DFT results

## ordered Ge0.875Si0.125 (space group P-4m2)
DFT (r2SCAN) results
unit cell dimension a: 3.993 Å
lattice constant c: 11.25 Å

## RaBiO2I (100) (space group Cmcm), thickness t = 9.2 Å
hybrid DFT (HSE06) results
computed direct band gap: 1.684 eV

## TiMoAlC (11-20) (space group P63mc), thickness t = 4.5 Å
DFT (r2SCAN) results
density of states N(E) averaged over approximately EF ± 0.2 eV: 0.483 states/eV per atom

## chalcopyrite copper indium ditelluride
hybrid DFT (HSE06) results
unit cell dimension a: 6.248 Å
lattice constant c: 12.54 Å
measured: a = 6.2, c = 12.44 Å

## Au2Zn3Sn2 (space group P63/mmc), neutral O_i center, 42-atom simulation cell
DFT (r2SCAN) results
largest host-atom relaxation distance: 0.280 Å

## Ti4Fe4Co3IrIn4 (space group P-43m)
OFR2 results
remark: doubtful: it includes the strain energy of another functional's geometry
E_form: -0.2 eV per atom

## WMoGeSi3 (space group P4/mmm), neutral V_Si center (next to 1 Mo, 5 Si and 4 W), 48-atom supercell, referenced to the pure elements
hybrid DFT (HSE06) results
remark: doubtful: it includes the strain energy of another functional's geometry
E_f: 3.4 eV

## HgC4N2H4Br2 (space group C2/m)
r2SCAN+D3(BJ) results
unit cell dimension a: 12.27 Å
unit cell dimension b: 7.715 Å
lattice constant c: 3.923 Å